Within SCAN, Mg2BeCd2HgTe6 (space group Pm) is found to have a volume of 32.0 Å3/atom. When Se (P21/c) at ambient pressure is measured, the volume is 30.13 Å³/atom (diffraction). Se (space group C2/m) (at 6 GPa) was studied in optB88-vdW, where its volume equals 21.8 Å3/atom.